Calculations on CsLaSe₂ in #166 with LAK (remark: doubtful: it includes the strain energy of another functional's geometry) yield a formation enthalpy of -2.1 eV per atom.
Calculations on Ga₂Al₂Te₅Se in #8 with r2SCAN+D3(BJ) yield a cell parameter a of 21.06 angstrom, a b of 4.049 angstrom, a length of lattice vector c of 6.591 angstrom, a crystal density of 5.380 g/cm^3, a mean nearest-neighbour distance of 2.570 angstrom and a cell angle beta (conventional cell) of 90.83 °.
Calculations on cubic AlSb (-1% [111] uniaxial strain) with PET-OMat-S (machine-learned potential) yield an atomic volume of 30 A^3/atom. Experimentally, unstrained AlSb (F-43m) has a volume of 28.86 Å³/atom (diffraction).
With r2SCAN, we obtain for MgZnO₂ in #122 a crystal density of 4.279 g/cm^3, a mean nearest-neighbour distance of 1.968 angstrom, a cell parameter a of 4.541 angstrom, a length of lattice vector c of 9.161 angstrom and a mean bond length between the Mg site and its 4 nearest neighbours of 1.965 angstrom.
Calculations on NaAgCdGeSe₄ in #82 (-0.5% [100] uniaxial strain) with HSE06 yield a computed smallest direct gap of 1.842 eV, an E_strain of 0.058 meV per atom and a uniaxial stress (tension positive) of -0.130 GPa.
With LDA, we obtain for GeNbSi₂C₃Sn in #8 (remark: doubtful: it includes the strain energy of another functional's geometry) a formation enthalpy of 0.4 eV per atom.
With PBEsol, we obtain for MgCd3Zn2Se6 in P3m1 a formation enthalpy of -0.7 eV per atom.
Calculations on GdHBr₂ in #194 with r2SCAN+D3(BJ) yield a computed E_g of 3.0 eV.
With PET-OMAD-S (machine-learned potential), we obtain for rhombohedral Al₄C₃ (+0.75% biaxial strain parallel to (11-20)) an E_strain of 1.290 meV per atom and an average in-plane normal stress (+ tensile, − compressive) of 2.416 GPa.
Calculations on CoRh2Pt in I-4m2 (on the lattice of RuRh2Pt) with SevenNet-0 (machine-learned potential) yield a lowest zone-centre optic mode frequency (negative when imaginary) of 86.38 cm⁻¹.
Calculations on Mg₂AgGaTe₄ in #121 with AM05 (remark: without LO-TO splitting) yield a highest optical phonon frequency at Γ of 269 cm⁻¹.
With rev-vdW-DF2, we obtain for TiSn₃Se₈ in #10 (+3.6% [100] uniaxial strain) a computed E_g of 0.0 eV.
With PBEsol, we obtain for Mg2Si2GeO8 in C2 (remark: without LO-TO splitting) a highest optical phonon frequency at Γ of 768 cm⁻¹.
Calculations on NaFe₂BiO₆ in #146 with r2SCAN yield a formation enthalpy of -1.5 eV per atom.
Calculations on CuGePS in #160 (under +3.38% shear between [1-100] and [11-20]) with PET-OMAD-S (machine-learned potential) (remark: without LO-TO splitting) yield a highest optical phonon frequency at Γ of 398 cm⁻¹.
With LDA, we obtain for Al5C3N in P63mc (-2% biaxial strain in the (0001) plane) an atomic volume of 11 A^3/atom. In the lab, unstrained Al5C3N (P63mc) shows a volume of 11.22 Å³/atom (diffraction).